Simulation summary

DFT-r2SCAN run on A15 Ti3Ir finished: volume per atom = 16 Å³ per atom; vs observed: volume 15.71 Å³/atom (diffraction)